Computed values

| compound | space group | case | lab value | functional | remark | result |
|---|---|---|---|---|---|---|
| dicopper tin trisulfide (Cu2SnS3) | Cc, monoclinic | (010) face, 17.5 Å slab | Cu2SnS3 (Cc): ionisation energy 5.18 eV (powder, photoemission yield spectroscopy) | RPBE | - | valence band maximum below the vacuum level 4.76 eV |
| Cd4S3Se | P3m1 | (11-20) surface, 4.2 Å film | - | AM05 | doubtful: it includes the strain energy of another functional's geometry | surface energy per unit area 0.28 J/m2 |
| pyrite-type CdS2 | - | antimony-on-sulfur substitution (SbS), on 1 of 16 sublattice sites | - | PBE0 | doubtful | total spin moment per cell 0.248 Bohr magnetons; highest spin magnetic moment among all atomic sites 0.048 Bohr magnetons |
| Cs2SnI6 | Fm-3m | (111) surface, 13.9 Å film | - | PBE | - | ⟨d_NN⟩ 3.177 angstrom; slab thickness d between the centres of the outermost atoms 10.31 angstrom; closest atom–atom distance 2.899 angstrom |
| AgCuIn4 intermetallic | I422, tetragonal | - | - | PBEsol | - | cell volume per atom 20.4 Å^3/atom |
| Sn3SeTe2 | P-3m1, trigonal | phosphorus-on-selenium substitution (PSe), -0.75% equibiaxial strain in (0001) ∥ cubic {111}, replacing 1 in every 4 | - | r2SCAN+rVV10 | doubtful: it includes the strain energy of another functional's geometry | substitutional energy 0.92 eV |
| tantalum niobium carbide (Ta2NbC3) | Immm, orthorhombic | (001) face, 14.1 Å slab | - | PBEsol | - | surface energy per unit area 3.71 J/m2 |
| RbKAs2F12 | P-1 | Si substituting for As, 1 in 4 | - | PET-OMat-S+D3(BJ) (machine-learned potential) | - | substitutional energy -2.64 eV |